Computed values

Formula & Symmetry & Case & Method & Remark & Result & lab value \\
\hline
Cs2KRhH6 & Fm-3m & - & DFT-PBEsol & - & heat of formation -0.35 eV/atom & - \\
Ca3AlO & Pm-3m & +1% uniaxial strain along [110] & DFT-HSE06 & doubtful: the k-mesh, or the interpolation on it, may be too coarse; without LO-TO splitting & highest optical phonon frequency at Γ 285 cm^-1 & - \\
InGa2Ge & Pmmm & - & DFT-r2SCAN & - & heat of formation 0.19 eV/atom & - \\
CaLaIn4 & Imm2 & - & PET-OMat-S (machine-learned potential) & - & volume 28.2 Å3/atom & - \\
Pt5Li & P4/mmm & - & PET-OMat-S (machine-learned potential) & - & shear modulus (VRH average) 49.37 GPa; Young's modulus (Voigt–Reuss–Hill average) 130.2 GPa; elastic stiffness c11 284.7 GPa; elastic stiffness c12 63.11 GPa; elastic stiffness c13 93.72 GPa; elastic stiffness c33 111.3 GPa & - \\
Fe2NiGa inverse Heusler alloy & - & - & DFT-HSE06 & - & magnetic moment per atom 1.46 μB per atom & saturation moment per atom = 1.222 μB (inverse Heusler, Hg2CuTi type, SQUID magnetometry) \\
Cs2P2SO5 & Imm2 & (001) biaxial strain, ε_∥ = +2%, ε_⊥ = 0 & DFT-PBEsol & without LO-TO splitting & highest optical phonon frequency at Γ 1221 cm^-1 & - \\
Ga2AlN2As & Imm2 & - & DFT-PBEsol & - & heat of formation -0.46 eV/atom & - \\
La3AgN3 & P4/mmm & - & DFT-r2SCAN & - & bulk resistivity at room temperature 37.3 μΩ cm & - \\
CdSn2I6 & C2/m & - & rVV10 & - & electron effective mass m* 0.34 m_e & - \\
Sc2RuCo3 & R-3m & - & vdW-DF & doubtful: it includes the strain energy of another functional's geometry & heat of formation -0.39 eV/atom & - \\
SnZr3STe7 & P3m1 & - & rVV10 & - & min. optical phonon freq. at Γ (imag. as negative) 13.05 cm^-1 & - \\
Na2YScSe3S & Pm & - & DFT-PBEsol & - & m_h* (harmonic average over directions) 0.417 m_e; shear modulus (VRH average) 29.05 GPa; Young's modulus (Voigt–Reuss–Hill average) 71.76 GPa; maximum phonon frequency at Γ (simulation cell) 271.1 cm^-1; mixing energy relative to Na2YScSe4 and Na2YScS4 in the P2/m structure 1.767 meV per atom; ν (Hill average) 0.235 & - \\
ZnAlAsSe & R3m & - & DFT-HSE06 & - & heat of formation -0.75 eV/atom & - \\
W2B & I4/mcm & under biaxial strain of +1.5% in the (110) plane & OFR2 & - & DOS near E_F (about ±0.2 eV) 0.556 states/eV per atom; E_strain 9.807 meV per atom; mean biaxial stress (tension positive) 8.833 GPa & - \\
fluorite-type PtIn2 & - & under biaxial strain of +1.2% in the (111) plane & DFT-HSE06 & - & calculated E_g 0.00 eV & - \\
LuAgSSe & R-3m & - & PET-OMAD-S (machine-learned potential) & - & heat of formation -1.08 eV/atom & - \\
In3GaB2P6 & P3m1 & - & DFT-r2SCAN & - & crystal density 4.309 g/cm³; average nearest-neighbor distance ⟨d_NN⟩ 2.252 angstrom; unit-cell edge length a 3.806 angstrom; lattice constant c 19.09 angstrom; mean distance between the P site and its first-shell neighbors 2.374 angstrom & - \\
InGa4AlP6 & P3m1 & - & PET-OMat-S (machine-learned potential) & - & min. optical phonon freq. at Γ (imag. as negative) 43.49 cm^-1 & - \\
elpasolite Rb2NaInF6 & - & - & DFT-HSE06 & - & heat of formation -2.86 eV/atom & - \\
ReMo2S5Te & Cm & - & BEEF-vdW & - & heat of formation -0.59 eV/atom & - \\
Co2CuAl3 & C2/m & - & DFT-PBEsol & - & heat of formation -0.47 eV/atom & - \\
InAl3Sb4 & Pmm2 & ε_[100] = -1.6%, uniaxial & PBEsol+D3 & - & calculated minimum direct energy gap 1.035 eV & - \\
SrN3F & P21/m & - & DFT-PBEsol & - & B_0 34 GPa & - \\